Relaxed structures from a DFT study of W on Zn's site in ZnS (F-43m)

They can include metastable forms and reference structures, such as a clean host or a free molecule. Learned potentials proposed many of the starting structures, and made any amorphous part.

A periodic cell (S27WZn26, net moment 4 μB), relaxed in DD-RSH-CAM with forces of up to 0.17 eV/Å left:
54
Lattice="-8.0852 0 8.0852 0 8.0852 8.0852 -8.0852 8.0852 0" pbc="T T T"
Zn -5.395 5.386 0.022
Zn -0.006 2.726 2.726
Zn -8.051 5.378 2.702
Zn -2.697 5.376 2.695
Zn -5.379 8.077 2.709
S -4.04 4.02 4.045
S -9.43 9.416 4.042
S -6.721 6.728 4.053
Zn -8.074 2.742 5.351
Zn -10.784 5.404 5.389
Zn -5.382 5.376 5.397
Zn -0.025 5.378 5.385
Zn -8.077 8.081 5.391
Zn -2.713 8.075 5.363
Zn -10.785 10.756 5.394
S -6.738 4.037 6.748
S -9.432 6.739 6.739
S -4.036 6.733 6.732
S -12.14 9.412 6.743
S -6.73 9.424 6.736
S -9.432 12.101 6.738
W -8.115 0.105 8.06
Zn -10.809 2.736 8.089
Zn -8.084 5.399 8.086
Zn -2.684 5.387 8.067
Zn -10.783 8.08 8.093
Zn -5.384 8.083 8.081
Zn -13.45 10.805 8.093
Zn -8.082 10.768 8.088
S -9.426 4.04 9.429
S -12.127 6.729 9.444
S -6.733 6.74 9.433
S -9.436 9.423 9.438
S -4.025 9.415 9.431
S -12.114 12.147 9.441
S -6.729 12.099 9.439
S -9.385 14.781 9.413
S -14.769 9.496 9.507
Zn -5.386 5.404 10.784
Zn -8.088 8.082 10.782
Zn -10.782 10.782 10.78
Zn -5.381 10.754 10.784
Zn -10.752 16.152 10.762
S -9.441 6.73 12.122
S -12.132 9.444 12.123
S -6.737 9.415 12.139
S -14.812 12.144 12.138
S -9.444 12.149 12.112
S -12.125 14.844 12.129
Zn -13.475 10.783 13.473
Zn -13.5 16.145 13.5
S -9.517 9.527 14.727
S -12.144 12.149 14.815
S -14.862 14.773 14.85

A periodic cell (S27WZn26, net moment 4 μB), relaxed in DD-RSH-CAM:
54
Lattice="-8.0852 0 8.0852 0 8.0852 8.0852 -8.0852 8.0852 0" pbc="T T T"
Zn -5.393 5.376 0.023
Zn -8.052 5.369 2.704
Zn -2.705 5.394 2.697
Zn -5.382 8.083 2.709
S -4.042 4.028 4.044
S -6.731 6.733 4.045
S -9.429 9.419 4.031
Zn -8.075 2.74 5.364
Zn -10.78 5.399 5.392
Zn -5.38 5.394 5.388
Zn -0.034 5.368 5.38
Zn -8.082 8.086 5.388
Zn -10.794 10.75 5.384
Zn -5.39 10.78 5.39
S -6.734 4.054 6.737
S -9.432 6.743 6.739
S -4.033 6.736 6.735
S -12.149 9.417 6.746
S -6.734 9.425 6.737
S -9.443 12.092 6.73
W -8.079 0.068 8.091
Zn -10.796 2.734 8.086
Zn -5.372 2.735 8.083
Zn -8.085 5.403 8.085
Zn -2.693 5.377 8.061
Zn -10.786 8.085 8.089
Zn -5.383 8.086 8.081
Zn -8.085 10.771 8.085
S -9.435 4.054 9.434
S -12.136 6.736 9.436
S -6.736 6.743 9.432
S -9.434 9.425 9.434
S -4.02 9.418 9.425
S -12.115 12.142 9.44
S -6.726 12.093 9.442
S -9.404 14.757 9.424
S -14.761 9.517 9.511
Zn -8.098 2.741 10.808
Zn -5.39 5.4 10.778
Zn -8.088 8.087 10.783
Zn -10.781 10.78 10.78
Zn -5.376 10.751 10.787
Zn -10.76 16.149 10.764
S -9.438 6.734 12.126
S -12.127 9.441 12.129
S -6.741 9.42 12.141
S -14.812 12.141 12.138
S -9.443 12.141 12.118
S -12.127 14.831 12.129
Zn -10.786 8.086 13.463
Zn -13.496 16.148 13.491
S -9.488 9.512 14.751
S -12.139 12.141 14.816
S -14.851 14.756 14.831

A periodic cell (S27WZn26, charge -2), relaxed in DD-RSH-CAM:
54
Lattice="-8.0852 0 8.0852 0 8.0852 8.0852 -8.0852 8.0852 0" pbc="T T T"
Zn -2.817 2.788 0.049
Zn -2.635 0.014 2.629
Zn -5.422 2.791 2.683
Zn -0.058 2.789 2.798
Zn -5.383 8.114 2.769
S -4.045 4.114 4.029
S -6.758 6.751 4.049
S -9.474 9.472 4.082
Zn -2.699 2.795 5.405
Zn -5.427 5.424 5.416
Zn -8.097 8.109 5.389
Zn -2.791 8.105 5.366
Zn -7.67 2.057 5.897
S -12.033 9.391 6.633
S -6.713 4.122 6.732
S -9.428 6.739 6.738
S -6.737 9.469 6.73
S -9.418 12.21 6.739
S -4.06 6.747 6.752
Zn -5.924 2.013 7.626
W -7.954 0.26 7.928
Zn -8.059 5.379 8.054
Zn -10.76 8.118 8.07
Zn -5.399 8.107 8.088
Zn -8.091 10.832 8.076
Zn -10.799 13.508 8.179
S -12.169 12.031 9.29
S -9.326 14.944 9.322
S -9.458 4.085 9.444
S -6.743 6.74 9.425
S -12.151 6.799 9.422
S -9.428 9.468 9.418
S -6.753 12.211 9.404
S -4.09 9.467 9.469
S -14.855 9.496 9.683
Zn -13.398 13.407 10.644
Zn -8.083 8.118 10.748
Zn -10.788 5.467 10.767
Zn -10.751 10.957 10.752
Zn -8.185 13.507 10.794
S -6.649 9.393 12.023
S -12.011 14.733 12.005
S -9.441 6.796 12.134
S -12.111 9.525 12.098
S -14.808 12.219 12.138
S -9.286 12.027 12.175
Zn -13.327 16.12 13.309
Zn -10.651 13.408 13.393
Zn -8.052 5.477 13.501
Zn -13.473 10.831 13.459
S -14.753 14.957 14.733
S -9.71 9.493 14.839
S -12.15 12.22 14.795
Zn -13.52 13.565 16.118

A periodic cell (S27WZn26, charge -2, net moment 4 μB), relaxed in DD-RSH-CAM with forces of up to 0.14 eV/Å left:
54
Lattice="-8.0852 0 8.0852 0 8.0852 8.0852 -8.0852 8.0852 0" pbc="T T T"
Zn -2.776 2.775 0.024
Zn -5.411 2.757 2.686
Zn -0.037 2.776 2.761
Zn -5.362 8.089 2.763
S -4.046 4.096 4.032
S -6.765 6.748 4.039
S -9.464 9.467 4.053
Zn -2.782 8.088 5.346
Zn -2.7 2.76 5.396
Zn -5.4 5.456 5.389
Zn -8.092 8.119 5.378
Zn -7.711 2.207 5.873
S -12.073 9.401 6.647
S -6.722 4.197 6.728
S -9.44 6.759 6.723
S -6.731 9.469 6.722
S -9.428 12.179 6.731
S -4.05 6.749 6.755
Zn -5.903 2.181 7.672
W -7.936 0.342 7.919
Zn -8.082 5.435 8.075
Zn -13.495 5.461 8.066
Zn -10.767 8.134 8.064
Zn -5.39 8.118 8.082
Zn -8.087 10.822 8.072
Zn -10.801 13.489 8.169
S -12.181 12.024 9.302
S -9.348 14.892 9.341
S -9.445 4.084 9.432
S -12.125 6.79 9.423
S -6.731 6.759 9.434
S -9.433 9.469 9.422
S -6.743 12.179 9.416
S -4.062 9.465 9.455
S -14.806 9.481 9.715
Zn -2.628 8.086 10.704
Zn -13.404 13.408 10.665
Zn -10.782 5.446 10.766
Zn -8.076 8.134 10.754
Zn -10.771 10.927 10.767
Zn -8.179 13.485 10.793
S -12.033 14.742 12.028
S -9.438 6.79 12.11
S -6.66 9.4 12.064
S -12.121 9.501 12.106
S -14.812 12.208 12.13
S -9.302 12.016 12.185
Zn -10.674 13.406 13.398
Zn -13.378 16.101 13.365
Zn -8.082 5.46 13.478
Zn -13.468 10.835 13.452
S -14.763 14.839 14.747
S -9.732 9.475 14.794
S -12.145 12.206 14.8

A periodic cell (S27WZn26, charge -2, net moment 2 μB), relaxed in DD-RSH-CAM with forces of up to 0.18 eV/Å left:
54
Lattice="-8.0852 0 8.0852 0 8.0852 8.0852 -8.0852 8.0852 0" pbc="T T T"
Zn -10.713 8.075 2.637
Zn -5.41 2.751 2.684
Zn -5.342 8.055 2.766
S -4.03 4.091 4.015
S -6.757 6.741 4.043
S -9.447 9.471 4.057
Zn -2.822 8.022 5.302
Zn -2.693 2.763 5.393
Zn -5.382 5.444 5.378
Zn -8.088 8.11 5.385
Zn -7.775 2.296 5.847
S -6.69 4.223 6.747
S -9.444 6.766 6.74
S -12.062 9.41 6.654
S -6.728 9.461 6.733
S -9.426 12.181 6.739
S -4.044 6.727 6.763
Zn -5.975 2.109 7.577
W -8.023 0.409 7.928
Zn -8.069 5.443 8.082
Zn -10.778 8.141 8.085
Zn -5.385 8.102 8.085
Zn -8.088 10.823 8.078
Zn -2.779 10.846 8.09
Zn -10.779 13.495 8.191
S -12.159 12.043 9.322
S -9.332 14.927 9.334
S -9.421 4.044 9.41
S -12.118 6.754 9.416
S -9.431 9.476 9.433
S -6.743 12.18 9.416
S -6.729 6.766 9.458
S -4.057 9.458 9.455
S -14.766 9.432 9.672
Zn -10.755 5.41 10.741
Zn -13.388 13.417 10.676
Zn -8.086 8.135 10.775
Zn -16.165 10.834 10.831
Zn -10.756 10.944 10.778
Zn -8.174 13.5 10.781
S -9.429 6.748 12.109
S -6.676 9.418 12.072
S -12.12 9.501 12.091
S -14.808 12.205 12.137
S -12.042 14.768 12.054
S -9.284 12.038 12.199
Zn -10.672 13.422 13.408
Zn -13.397 16.111 13.387
Zn -8.056 5.464 13.517
Zn -13.466 10.819 13.454
S -9.764 9.453 14.709
S -12.153 12.211 14.803
S -14.825 14.939 14.81
Zn -13.529 13.562 16.131

A periodic cell (S27WZn26, charge -2, net moment 4 μB), relaxed in DD-RSH-CAM with forces of up to 0.15 eV/Å left:
54
Lattice="-8.0852 0 8.0852 0 8.0852 8.0852 -8.0852 8.0852 0" pbc="T T T"
Zn -2.754 2.744 0.018
Zn -2.624 0.007 2.628
Zn -5.414 2.746 2.683
Zn -0.017 2.74 2.732
Zn -5.334 8.058 2.759
S -4.032 4.083 4.021
S -6.753 6.739 4.033
S -9.455 9.464 4.059
Zn -2.798 8.042 5.301
Zn -2.695 2.752 5.402
Zn -5.38 5.448 5.377
Zn -8.081 8.111 5.377
Zn -7.786 2.301 5.829
S -6.71 4.225 6.736
S -9.443 6.767 6.725
S -12.088 9.405 6.66
S -6.726 9.463 6.729
S -9.427 12.181 6.737
S -4.033 6.733 6.753
Zn -5.958 2.162 7.621
W -8.028 0.454 7.964
Zn -8.078 5.453 8.086
Zn -10.777 8.137 8.078
Zn -5.378 8.105 8.08
Zn -8.085 10.823 8.076
Zn -10.788 13.488 8.181
S -12.163 12.043 9.317
S -9.429 4.067 9.42
S -12.121 6.757 9.412
S -9.431 9.476 9.43
S -6.744 12.184 9.42
S -9.349 14.894 9.355
S -6.716 6.761 9.451
S -4.059 9.458 9.457
S -14.741 9.472 9.714
Zn -10.76 5.42 10.746
Zn -13.389 13.412 10.686
Zn -8.078 8.132 10.766
Zn -10.767 10.935 10.778
Zn -8.171 13.488 10.792
S -12.039 14.774 12.049
S -9.423 6.756 12.107
S -6.676 9.41 12.081
S -12.123 9.498 12.097
S -14.819 12.195 12.123
S -9.294 12.03 12.198
Zn -10.684 13.417 13.408
Zn -13.404 16.105 13.387
Zn -8.06 5.448 13.492
Zn -13.464 10.832 13.453
S -9.772 9.478 14.709
S -12.14 12.199 14.813
S -14.8 14.865 14.778
Zn -13.512 13.544 16.13

A periodic cell (S27WZn26, charge -3, net moment 1 μB), relaxed in DD-RSH-CAM with forces of up to 0.21 eV/Å left:
54
Lattice="-8.0852 0 8.0852 0 8.0852 8.0852 -8.0852 8.0852 0" pbc="T T T"
Zn -2.396 2.332 0.268
Zn -0.51 2.042 1.961
S -4.062 4.078 4.022
S -6.731 6.767 4.017
S -9.497 9.398 4.02
Zn -2.664 2.747 5.347
Zn -7.945 2.819 5.321
Zn -5.398 5.436 5.373
Zn -8.092 8.118 5.354
Zn -13.513 8.058 5.456
Zn -2.034 7.468 6.1
S -9.437 6.751 6.713
S -12.079 9.453 6.695
S -6.759 9.451 6.721
S -9.433 12.173 6.726
S -6.682 4.095 6.775
S -4.114 6.669 6.82
Zn -8.102 5.423 8.098
Zn -10.783 8.091 8.093
Zn -5.437 8.101 8.079
Zn -13.434 10.763 8.099
Zn -8.095 10.811 8.07
Zn -10.773 13.476 8.183
S -14.682 9.258 9.274
S -12.158 6.762 9.42
S -9.432 9.452 9.441
S -6.767 12.197 9.409
S -9.444 14.938 9.373
S -9.456 4.195 9.46
S -6.741 6.74 9.461
S -4.156 9.387 9.507
S -12.113 12.088 9.497
Zn -5.429 10.844 10.742
Zn -8.138 13.604 10.701
Zn -10.799 5.473 10.777
Zn -8.096 8.102 10.808
Zn -13.407 8.199 10.841
Zn -13.569 13.371 10.84
Zn -10.868 16.081 10.809
Zn -10.813 10.718 10.908
S -14.894 11.939 12.031
S -9.371 6.686 12.121
S -6.69 9.447 12.107
S -9.408 12.213 12.074
S -12.05 9.348 12.25
S -12.194 14.737 12.187
Zn -13.407 10.828 13.415
Zn -16.002 13.407 13.398
Zn -10.825 13.381 13.555
S -9.689 9.807 14.338
S -14.974 14.928 14.847
S -12.135 12.079 14.936
W -8.536 8.538 15.906
Zn -13.52 13.56 16.062

A periodic cell (S27WZn26, charge -3, net moment 3 μB), relaxed in DD-RSH-CAM with forces of up to 0.15 eV/Å left:
54
Lattice="-8.0852 0 8.0852 0 8.0852 8.0852 -8.0852 8.0852 0" pbc="T T T"
Zn -2.366 2.338 0.178
Zn -0.56 2.011 1.969
Zn -8.051 5.451 2.681
S -4.06 4.08 4.022
S -6.722 6.811 4
S -9.511 9.405 4.052
Zn -7.954 2.916 5.23
Zn -2.683 2.746 5.369
Zn -5.412 5.457 5.35
Zn -8.094 8.127 5.364
Zn -2.053 7.485 6.112
S -6.695 4.113 6.74
S -9.441 6.749 6.707
S -12.107 9.456 6.704
S -6.755 9.471 6.716
S -9.431 12.161 6.722
S -4.184 6.707 6.795
W -0.469 8.286 8.01
Zn -5.353 2.736 8.09
Zn -8.096 5.429 8.092
Zn -2.665 5.474 8.09
Zn -10.784 8.099 8.082
Zn -5.478 8.103 8.096
Zn -8.108 10.805 8.068
S -14.675 9.329 9.275
S -9.448 4.167 9.436
S -12.151 6.761 9.409
S -9.443 9.458 9.444
S -12.104 12.144 9.444
S -6.75 12.177 9.397
S -6.761 6.739 9.485
S -4.137 9.39 9.469
S -9.502 14.793 9.579
Zn -5.398 10.828 10.726
Zn -10.789 5.459 10.76
Zn -8.118 8.11 10.824
Zn -13.387 8.235 10.806
Zn -13.562 13.364 10.838
Zn -2.821 8.035 10.854
Zn -10.849 10.75 10.864
S -14.893 11.944 12.041
S -9.393 6.686 12.123
S -6.695 9.47 12.094
S -9.451 12.233 12.054
S -12.02 9.355 12.238
S -12.235 14.76 12.21
Zn -13.395 10.82 13.398
Zn -16.032 13.404 13.389
Zn -5.468 8.077 13.547
Zn -10.841 13.402 13.544
S -9.449 9.76 14.384
S -12.092 12.037 14.927
S -14.939 14.861 14.861
Zn -13.473 13.516 16.061

A periodic cell (S27WZn26, charge -1, net moment 3 μB), relaxed in DD-RSH-CAM:
54
Lattice="-8.0852 0 8.0852 0 8.0852 8.0852 -8.0852 8.0852 0" pbc="T T T"
Zn -0.036 2.663 2.696
Zn -2.688 5.37 2.682
Zn -5.329 8.015 2.772
S -4.04 4.024 4.039
S -6.748 6.701 4.044
S -9.446 9.399 4.049
Zn -2.754 8.021 5.341
Zn -8.057 2.677 5.403
Zn -5.391 5.38 5.391
Zn -8.084 8.073 5.386
Zn -10.786 10.748 5.386
Zn -8.075 13.482 5.44
S -6.741 4.064 6.74
S -9.445 6.729 6.735
S -4.042 6.702 6.746
S -12.127 9.406 6.729
S -6.729 9.418 6.729
S -9.439 12.092 6.736
Zn -5.401 2.679 8.049
W -8 0.482 8.06
Zn -8.088 5.404 8.087
Zn -10.792 8.078 8.093
Zn -5.385 8.074 8.082
Zn -2.696 10.748 8.104
Zn -8.085 10.762 8.085
Zn -10.717 13.494 8.117
Zn -5.449 13.489 8.068
S -9.339 14.879 9.341
S -9.426 4.036 9.42
S -12.131 6.704 9.43
S -6.734 6.731 9.444
S -9.444 9.422 9.444
S -4.045 9.401 9.443
S -12.114 12.147 9.413
S -6.738 12.096 9.438
S -14.612 9.518 9.635
Zn -8.121 13.493 10.721
Zn -10.715 16.117 10.715
Zn -8.095 8.077 10.79
Zn -5.388 10.75 10.781
Zn -10.786 10.808 10.783
Zn -13.464 13.462 10.793
S -9.433 6.702 12.127
S -12.121 9.449 12.136
S -6.732 9.409 12.125
S -14.847 12.135 12.14
S -9.418 12.142 12.118
S -12.13 14.832 12.127
Zn -13.475 10.8 13.471
Zn -10.797 13.464 13.462
Zn -13.533 16.134 13.528
S -9.596 9.49 14.648
S -12.145 12.138 14.844
S -14.914 14.874 14.9

A periodic cell (S27WZn26, charge -1, net moment 5 μB), relaxed in DD-RSH-CAM with forces of up to 0.12 eV/Å left:
54
Lattice="-8.0852 0 8.0852 0 8.0852 8.0852 -8.0852 8.0852 0" pbc="T T T"
Zn -2.681 5.36 2.681
Zn -8.096 10.75 2.684
Zn -5.319 8.014 2.768
S -4.042 4.021 4.04
S -6.736 6.699 4.057
S -9.443 9.416 4.052
Zn -2.755 8.02 5.332
Zn -5.4 5.358 5.404
Zn -8.081 8.076 5.383
Zn -10.775 10.773 5.4
S -9.443 6.728 6.729
S -4.052 6.701 6.739
S -12.121 9.414 6.73
S -6.734 9.423 6.733
S -9.426 12.126 6.743
S -6.75 4.037 6.752
W -8.052 0.425 8.075
Zn -8.089 5.399 8.088
Zn -10.791 8.077 8.091
Zn -5.384 8.076 8.079
Zn -13.499 10.744 8.075
Zn -8.088 10.772 8.086
Zn -2.686 10.752 8.089
Zn -10.739 13.505 8.115
S -9.423 4.027 9.423
S -12.118 6.7 9.433
S -6.73 6.729 9.441
S -9.444 9.424 9.441
S -4.051 9.416 9.441
S -12.119 12.139 9.409
S -6.744 12.125 9.427
S -9.392 14.871 9.397
S -14.621 9.496 9.646
Zn -8.113 13.503 10.742
Zn -8.094 8.077 10.787
Zn -10.787 10.809 10.784
Zn -5.402 10.77 10.772
Zn -13.463 13.458 10.793
Zn -10.753 16.145 10.751
S -9.433 6.703 12.119
S -6.733 9.413 12.121
S -12.122 9.454 12.135
S -14.843 12.135 12.136
S -9.41 12.138 12.121
S -12.125 14.834 12.122
Zn -8.077 10.749 13.495
Zn -13.475 10.803 13.472
Zn -16.145 13.497 13.506
Zn -10.797 13.459 13.46
Zn -13.501 16.145 13.498
S -9.62 9.487 14.641
S -12.136 12.134 14.842
S -14.839 14.84 14.84
Zn -13.509 13.496 16.144

A periodic cell (S27WZn26, charge +1, net moment 3 μB), relaxed in DD-RSH-CAM with forces of up to 0.16 eV/Å left:
54
Lattice="-8.0852 0 8.0852 0 8.0852 8.0852 -8.0852 8.0852 0" pbc="T T T"
Zn -5.37 5.393 0.036
Zn -2.723 0.044 2.728
Zn -5.391 2.703 2.692
Zn -8.048 5.391 2.719
Zn -2.679 5.351 2.686
Zn -8.086 10.797 2.74
Zn -5.317 8.009 2.77
S -4.039 4.028 4.046
S -6.73 6.721 4.077
S -9.423 9.428 4.058
Zn -2.777 8.007 5.306
Zn -5.359 0.045 5.361
Zn -10.772 5.407 5.398
Zn -5.397 5.351 5.407
Zn -0.023 5.392 5.373
Zn -8.08 8.086 5.409
Zn -10.773 10.79 5.399
Zn -5.399 10.778 5.399
S -9.426 6.731 6.745
S -4.064 6.722 6.739
S -12.115 9.428 6.748
S -6.739 9.435 6.743
S -9.424 12.138 6.746
S -6.75 4 6.757
W -8.112 0.113 8.06
Zn -8.085 5.389 8.085
Zn -2.709 5.392 8.064
Zn -10.763 8.086 8.09
Zn -5.405 8.087 8.082
Zn -13.435 10.795 8.086
Zn -8.084 10.784 8.086
Zn -2.751 10.816 8.094
S -9.414 3.999 9.42
S -12.096 6.721 9.44
S -6.742 6.732 9.427
S -9.428 9.435 9.43
S -4.051 9.428 9.426
S -12.117 12.139 9.443
S -6.739 12.133 9.431
S -9.408 14.858 9.428
S -14.746 9.38 9.513
Zn -5.398 5.406 10.771
Zn -8.089 8.087 10.762
Zn -10.771 10.778 10.771
S -9.431 6.722 12.104
S -6.744 9.428 12.116
S -12.131 9.455 12.124
S -14.811 12.14 12.139
S -9.446 12.147 12.112
S -12.128 14.823 12.128
Zn -8.073 10.818 13.416
S -9.54 9.43 14.71
S -12.144 12.147 14.81
S -14.831 14.859 14.846

A periodic cell (S27WZn26, charge +1, net moment 3 μB), relaxed in HSE06 with forces of up to 0.15 eV/Å left:
54
Lattice="-8.0852 0 8.0852 0 8.0852 8.0852 -8.0852 8.0852 0" pbc="T T T"
Zn -5.374 5.396 0.03
Zn -2.718 0.046 2.724
Zn -5.393 2.704 2.69
Zn -8.054 5.395 2.714
Zn -2.68 5.351 2.688
Zn -8.088 10.794 2.735
Zn -5.322 8.013 2.764
S -4.039 4.025 4.046
S -6.729 6.719 4.072
S -9.421 9.427 4.06
Zn -2.772 8.01 5.311
Zn -5.363 0.046 5.365
Zn -10.775 5.409 5.395
Zn -5.395 5.352 5.407
Zn -0.021 5.394 5.376
Zn -8.078 8.083 5.41
Zn -10.771 10.791 5.401
Zn -5.398 10.781 5.398
S -9.427 6.728 6.744
S -4.061 6.723 6.74
S -12.113 9.427 6.749
S -6.738 9.437 6.742
S -9.422 12.139 6.747
S -6.749 4.001 6.753
W -8.113 0.106 8.06
Zn -8.084 5.388 8.085
Zn -2.707 5.394 8.065
Zn -10.763 8.084 8.092
Zn -5.407 8.086 8.081
Zn -13.437 10.793 8.084
Zn -8.082 10.787 8.088
Zn -2.745 10.811 8.094
S -9.416 4.002 9.421
S -12.1 6.719 9.441
S -6.741 6.729 9.429
S -9.429 9.437 9.431
S -4.051 9.427 9.425
S -12.119 12.138 9.438
S -6.739 12.139 9.432
S -9.403 14.867 9.418
S -14.757 9.375 9.501
Zn -5.395 5.406 10.774
Zn -8.089 8.086 10.762
Zn -10.773 10.78 10.772
S -9.43 6.722 12.107
S -6.744 9.428 12.117
S -12.131 9.451 12.125
S -14.817 12.138 12.136
S -9.442 12.145 12.115
S -12.128 14.834 12.127
Zn -8.074 10.812 13.421
S -9.526 9.418 14.725
S -12.14 12.145 14.815
S -14.84 14.868 14.851

A periodic cell (S27WZn26, net moment 4 μB), relaxed in HSE06:
54
Lattice="-8.0852 0 8.0852 0 8.0852 8.0852 -8.0852 8.0852 0" pbc="T T T"
Zn -5.392 5.377 0.022
Zn -8.049 5.368 2.71
Zn -2.704 5.391 2.698
Zn -5.383 8.085 2.709
S -4.04 4.024 4.046
S -6.726 6.73 4.048
S -9.426 9.419 4.038
Zn -8.068 2.746 5.359
Zn -10.781 5.4 5.391
Zn -5.377 5.391 5.393
Zn -0.031 5.369 5.379
Zn -8.078 8.085 5.39
Zn -10.79 10.753 5.391
S -6.731 4.05 6.742
S -9.433 6.739 6.739
S -4.029 6.734 6.737
S -12.146 9.416 6.748
S -6.73 9.427 6.737
S -9.438 12.096 6.734
W -8.111 0.083 8.059
Zn -10.799 2.74 8.091
Zn -5.376 2.726 8.09
Zn -8.084 5.402 8.086
Zn -2.687 5.379 8.067
Zn -10.786 8.084 8.092
Zn -5.381 8.086 8.081
Zn -8.083 10.771 8.087
S -9.432 4.051 9.436
S -12.137 6.732 9.439
S -6.733 6.741 9.434
S -9.436 9.426 9.437
S -4.02 9.418 9.428
S -12.118 12.14 9.436
S -6.726 12.095 9.443
S -9.399 14.759 9.432
S -14.771 9.5 9.505
Zn -8.095 2.733 10.805
Zn -5.388 5.399 10.781
Zn -8.089 8.085 10.782
Zn -10.783 10.785 10.781
Zn -5.376 10.753 10.786
Zn -10.756 16.153 10.767
S -9.438 6.731 12.126
S -12.131 9.443 12.124
S -6.739 9.419 12.14
S -14.816 12.139 12.135
S -9.441 12.14 12.118
S -12.126 14.835 12.128
Zn -10.794 8.082 13.453
Zn -13.474 10.785 13.472
Zn -13.495 16.15 13.493
S -9.508 9.527 14.73
S -12.139 12.141 14.817
S -14.848 14.756 14.83

A periodic cell (S27WZn26, charge +1, net moment 3 μB), relaxed in DD-RSH-CAM:
54
Lattice="-8.0852 0 8.0852 0 8.0852 8.0852 -8.0852 8.0852 0" pbc="T T T"
Zn -5.356 2.728 2.66
Zn -2.773 0.054 2.784
Zn -8.003 5.291 2.811
S -4.025 4.06 4.028
S -9.419 9.435 4.044
S -6.727 6.751 4.055
Zn -5.378 0.075 5.364
Zn -8.017 2.715 5.365
Zn -2.675 2.732 5.377
Zn -10.772 5.399 5.401
Zn -5.358 5.415 5.384
Zn -8.085 8.096 5.407
Zn -5.393 10.778 5.392
S -6.719 4.067 6.721
S -9.43 6.738 6.736
S -4.019 6.758 6.743
S -12.103 9.449 6.721
S -6.735 9.437 6.741
S -9.414 12.149 6.736
Zn -5.396 2.697 8.03
Zn -2.778 5.311 8.05
Zn -10.759 2.709 8.077
Zn -13.459 5.407 8.072
Zn -8.076 5.406 8.073
Zn -10.767 8.104 8.073
Zn -5.396 8.097 8.084
Zn -8.081 10.791 8.081
W -8.26 15.98 8.236
S -14.876 9.386 9.346
S -9.42 4.048 9.418
S -6.731 6.739 9.424
S -12.125 6.754 9.414
S -9.426 9.442 9.421
S -4.017 9.43 9.412
S -12.169 12.081 9.443
S -6.725 12.143 9.413
S -9.551 14.634 9.62
Zn -8.1 2.709 10.772
Zn -10.772 5.409 10.758
Zn -5.405 5.398 10.77
Zn -13.468 8.079 10.776
Zn -8.073 8.105 10.754
Zn -10.774 10.773 10.772
S -9.419 6.752 12.105
S -12.131 9.435 12.123
S -6.715 9.455 12.082
S -14.822 12.113 12.121
S -9.448 12.086 12.164
S -12.162 14.807 12.159
Zn -8.089 5.397 13.435
Zn -10.771 8.088 13.446
S -9.33 9.411 14.827
S -12.124 12.118 14.819
S -14.853 14.902 14.826
